Computed values

Q: What does PET-OMat-S (machine-learned potential) give for Nb8Ag (I4/mmm, tetragonal) (+1% biaxial strain in the (001) plane, other dimensions held) (remark: without LO-TO splitting)?
A: The ω_max(Γ) is 203 cm⁻¹.

Q: What does r2SCAN give for Mg2ZnCdTe4 (I-4, tetragonal)?
A: The atomic volume is 32.8 A^3/atom.

Task: estimate the r²SCAN+D3(BJ) result for Hf2SnPtSe8 (P2/m, monoclinic) (+1.2% uniaxial strain along [100]) (remark: without LO-TO splitting).
Answer: ω_max(Γ) 243 cm⁻¹

Task: estimate the r2SCAN result for K2AlGaS4 (C2).
Answer: effective mass of electrons 0.37 m0

Task: estimate the HSE06 result for Cs2HfCl4Br2 (C2/m, monoclinic) (+1% biaxial strain in the (100) plane).
Answer: calculated VBM–CBM gap 4.97 eV

Task: estimate the optB88-vdW result for GeCu (P6_3/mmc, hexagonal).
Answer: DOS near EF (about ±0.2 eV) 0.355 states/eV per atom

Q: What does r2SCAN give for SbPSe (Immm, orthorhombic)?
A: The min. optical phonon freq. at Γ (imag. as negative) is -71.29 cm⁻¹.

Task: estimate the PBEsol result for CuIn2AsSe2 (I-4m2, tetragonal) (+3% biaxial strain in the (001) plane).
Answer: atomic volume 26.0 A^3/atom

Task: estimate the r2SCAN result for InAl5N6 (R3, rhombohedral).
Answer: theoretical density 4.141 g cm⁻³, ⟨dNN⟩ 1.908 Å, unit-cell edge length a 5.503 Å, unit-cell parameter c 15.31 Å and N-site bond length averaged over the 4 nearest neighbours 1.939 Å

Q: What does LDA give for IF3 (Cmc21) (remark: doubtful; without LO-TO splitting)?
A: The ω_max(Γ) is 551 cm⁻¹.

Q: What does r²SCAN+SOC give for Ta4W2Ti3 (P-3m1)?
A: The DOS near EF (about ±0.2 eV) is 1.378 states/eV per atom.

Task: estimate the r2SCAN result for scheelite strontium tungstate (I4_1/a, tetragonal) (-1.6% uniaxial strain along [110]).
Answer: E_strain 1.311 meV per atom and axial stress under uniaxial loading (tensile positive) -1.790 GPa

Q: What does r2SCAN give for Ta3C2 (R-3c)?
A: The atomic volume is 12.8 A^3/atom.

Q: What does PET-MAD-S 1.6 (machine-learned potential) give for MnRe3Ga4Si4 (I4mm, tetragonal)?
A: The min. optical phonon freq. at Γ (imag. as negative) is 102.8 cm⁻¹.

Task: estimate the r2SCAN result for Ag2HgSnS2Se2 (Fmm2, orthorhombic) (+1.2% biaxial strain in the (001) plane).
Answer: E_strain 0.970 meV per atom and average in-plane stress (tensile positive) 0.484 GPa

Q: What does LDA give for CsBr2 (C2/m, monoclinic)?
A: The atomic volume is 38.9 A^3/atom.

Task: estimate the r2SCAN result for La4Cd3Ga (R-3m, rhombohedral) (on the lattice of La4Zn3Ga).
Answer: DOS near EF (about ±0.2 eV) 1.125 states/eV per atom

Q: What does r2SCAN give for In4N2PAs (I-4, tetragonal) (-1.5% biaxial strain in the (001) plane)?
A: The atomic volume is 20.3 A^3/atom.

Q: What does HSE06 give for Mg3ZnS3Te (R3m, rhombohedral)?
A: The calculated lowest direct band-gap energy E_dir is 2.762 eV.

Task: estimate the PBEsol result for In2Ga2N3Sb (Amm2, orthorhombic).
Answer: calculated VBM–CBM gap 0.00 eV

Task: estimate the HSE06 result for β-molybdenum digermanide (-3.6% uniaxial strain along [100], other dimensions held) (remark: without LO-TO splitting).
Answer: ω_max(Γ) 286 cm⁻¹

Q: What does LDA give for C15 YbCo2 (+3% biaxial strain in the (001) plane) (remark: 4f moments left out)?
A: The magnetization M is 0.46 μB per atom.

Task: estimate the PBEsol result for WPtCu (P-6m2, hexagonal) (on the lattice of NbPtCu).
Answer: DOS near EF (about ±0.2 eV) 0.417 states/eV per atom, avg. Fermi velocity vF 5.589 10⁵ m/s, free-carrier plasma energy averaged over all directions 5.362 eV, basal-plane Drude plasma energy ħω_p 4.156 eV, free-carrier plasma energy in the c direction 7.192 eV and product of resistivity and electron mean free path, averaged over directions 11.24 10⁻¹⁶ Ω m²

Q: What does PET-OMat-S (machine-learned potential) give for A15 trichromium silicide (-3.6% biaxial strain in the (110) plane)?
A: The atomic volume is 11.0 A^3/atom.
Experiment gives unstrained Cr3Si (Pm-3n) a volume of 11.81 Å³/atom (diffraction).

Q: What does MACE-MPA-0 (machine-learned potential) give for RbK3Na2P2 (P3m1, trigonal)?
A: The Voigt–Reuss–Hill shear modulus is 10.79 GPa, the Young's modulus E in the Hill approximation is 26.45 GPa, the elastic stiffness constant C11 is 34.92 GPa, the elastic stiffness constant C12 is 11.52 GPa, the elastic stiffness constant C13 is 8.97 GPa and the elastic stiffness constant C33 is 21.11 GPa.

Q: What does MACE-MPA-0 (machine-learned potential) give for CuHg2AlTeS3 (P1, triclinic)?
A: The min. optical phonon freq. at Γ (imag. as negative) is 27.28 cm⁻¹.

Task: estimate the HSE06 result for PdSb2 (Pnnm) (-2.4% uniaxial strain along [010]).
Answer: calculated VBM–CBM gap 0.00 eV
In the lab, unstrained PdSb2 (Pa-3) shows a band gap of 0 eV (a metal, no gap).

Task: estimate the PBEsol result for ScCu2InO4 (P-3m1, trigonal).
Answer: ΔEf -1.78 eV atom⁻¹

Task: estimate the r²SCAN0 result for CdHg2Zn2Te5 (Imm2, orthorhombic).
Answer: calculated VBM–CBM gap 1.73 eV

Task: estimate the LMBJ result for c-boron nitride (+3.6% uniaxial strain along [111], other dimensions held).
Answer: calculated lowest direct band-gap energy E_dir 9.164 eV
As measured, BN (hexagonal layered, P63/mmc) has a smallest direct gap of 6.36 eV (film, 300 K, photocurrent excitation spectroscopy).

Q: What does r2SCAN give for Mg3Au2Ag (P4/mmm, tetragonal) (on the lattice of Mg3Ir2Ag)?
A: The ρ(300 K) is 3.8 micro-ohm cm.

Task: estimate the LAK result for Pd2NiSn (Fm-3m) (on the lattice of Pd2AgSn).
Answer: DOS near EF (about ±0.2 eV) 0.914 states/eV per atom, avg. Fermi velocity vF 3.748 10⁵ m/s, DOS spin polarization near EF -53.88 % and largest local spin magnetic moment μ_spin 0.875 μ_B